DFT results

With MACE-MPA-0 (machine-learned potential), we obtain for Y6IrS12 in R-3 a volume of 23.0 Å³/atom.
Calculations on Pt4In3Tl in Fmmm with GGA-PBEsol yield a density of states within about 0.2 eV of the Fermi level of 0.391 states/eV per atom, a shear modulus (Hill average) of 8.57 GPa, a Young's modulus (Hill average) of 25.23 GPa, a Poisson's ratio (Hill average) of 0.471, a longitudinal speed of sound in a polycrystal of 3.198 km/s and a transverse speed of sound in a polycrystal of 0.744 km/s.
With GGA-PBEsol, we obtain for fct FePt a magnetic moment of 1.59 μB/atom. Experiment gives FePt (P4/mmm) a net moment of 1.7 μB/atom.
With OFR2, we obtain for Hf4Ru3Zn in P4/mmm (at 8 GPa) a density of states within about 0.2 eV of the Fermi level of 0.239 states/eV per atom.